Calculated properties

We ran DFT-PBEsol on a (100) slab of CsPbBr₃ (Cmcm) (4.5 Å film) and found that its ionization potential is 5.89 eV. Measurements on CsPbBr3 (orthorhombic perovskite, Pnma) find an ionisation energy of 6.53 eV (film, UPS with fitted band onset).
We ran DFT-PBEsol on a slab model of the (001) surface of ZnWO₄ (about 8 Å thick ({101} on the underlying tetragonal axes), with S for the outermost O) and found that its ionization potential is 6.64 eV.
We ran DFT (LDA) on a (001) slab of TlAt (Fm-3m) (10.5 Å film) and found that its ionization potential is 5.46 eV.
When a neutral missing sulfur atom in a sheet of GaSF (48-atom cell) is calculated with DFT-HSE06 (remark: doubtful), the ionization potential is 6.98 eV.
We ran HSEsol on the (100) surface of GaAl4AsSb4 (Imm2) (8.6 Å film) and found that its ionization potential is 5.36 eV.
When a (111) slab of Cs₂PoI₆ (Fm-3m) (6.8 Å film) is calculated with DFT-HSE06, the ionization potential is 6.57 eV.
When a sheet of In3SeF7 is calculated with TASK (remark: doubtful), the ionization potential is 7.99 eV.
When the (110) surface of Ga2PBi (I-42d) (4.2 Å film) is calculated with DFT-r2SCAN, the ionization potential is 5.07 eV.
We ran DFT-PBEsol on a (010) slab of GaAl₂AsSb₂ (Cm) (6.4 Å film) and found that its ionization potential is 4.87 eV.
When the (010) surface of PbCdOCl2 (P21/c) (12.0 Å film) is calculated with BEEF-vdW, the ionization potential is 7.35 eV.
When a (11-20) slab of InGa₂B₂P₅ (R3m) (3.6 Å film) is calculated with DFT-r2SCAN, the ionization potential is 5.75 eV.
When a (100) slab of MgCuZn₂Se₄ (I-42m) (11.2 Å film) is calculated with DFT-HSE06, the ionization potential is 5.82 eV.
When a (100) slab of NaCaClBr₂ (Cmcm) (8.2 Å film) is calculated with DFT-PBEsol, the ionization potential is 6.22 eV.
We ran DFT-HSE06 on a (010) slab of Pb₂HgO₂Cl₂ (C2/m) (3.9 Å film) and found that its ionization potential is 6.71 eV.
When the (0001) surface of GaP (R-3m) (6.4 Å film) is calculated with PBEsol+D3, the ionization potential is 4.78 eV. Experiment gives GaP (F-43m) an ionisation energy of 6.01 eV.
We ran HISS on a sheet of Bi2Se2Te (R3m) (1 layer) (remark: doubtful) and found that its ionization potential is 6.00 eV.
When a sheet of TiS2I2 (C2/m) (3 layers) is calculated with r²SCAN+SOC, the ionization potential is 5.84 eV.
When a (10-10) slab of beta2-Na₂ThF₆ (5.2 Å film) is calculated with DFT-r2SCAN, the ionization potential is 8.01 eV.
When a (100) slab of NaMg₂AlS₄ (I-42m) (9.0 Å film) is calculated with HISS, the ionization potential is 7.03 eV.
We ran mBEEF on a free-standing 2D crystal of CdI₂ (P-3m1) (3 layers) and found that its ionization potential is 6.92 eV.
When a free-standing 2D crystal of ZrF₄ (Ccce) (3 layers) is calculated with r²SCAN+D3(BJ)-ATM, the ionization potential is 10.35 eV.
When the (110) surface of Tl4ZrTe4 (C2/m) (16.2 Å film) is calculated with DFT-r2SCAN, the ionization potential is 4.74 eV.
When a free-standing 2D crystal of CdAt₂ (R-3m) (2 layers) is calculated with HSE06+D3, the ionization potential is 6.34 eV.
We ran r²SCAN+D3(BJ) on a free-standing 2D crystal of ordered Hf₀.₈Zr₀.₂Se₂ (C2/m) (2 layers) and found that its ionization potential is 5.89 eV.
We ran DFT-r2SCAN on the (11-20) surface of Cs2LiCrBr6 (P-3m1) (11.2 Å film) and found that its ionization potential is 6.34 eV.
When a (11-20) slab of YAlCO (P6₃mc) (8.6 Å film) is calculated with r²SCAN+D3(BJ), the ionization potential is 3.46 eV.
We ran rVV10 on a free-standing 2D crystal of HfTe₅ (Cm) (1 layer) and found that its ionization potential is 4.92 eV.
When a (100) slab of Mg₂MnSe₃ (Imm2) (4.2 Å film) is calculated with DFT-r2SCAN (remark: not the ground state), the ionization potential is 5.87 eV.
We ran DFT-PBEsol on the (001) surface of BaSO4 (Pnma) (10.7 Å film) and found that its ionization potential is 6.71 eV.
We ran DFT-HSE06 on a (10-11) slab of Ti₂Se₃ (R-3c) (10.3 Å film) and found that its ionization potential is 5.20 eV.
We ran HSE12s on the (11-20) surface of KBiSSe (R3m) (10.4 Å film) and found that its ionization potential is 4.89 eV.
We ran r²SCAN+D3(BJ) on a free-standing 2D crystal of ScSCl (Pmmn) (2 layers) and found that its ionization potential is 7.05 eV.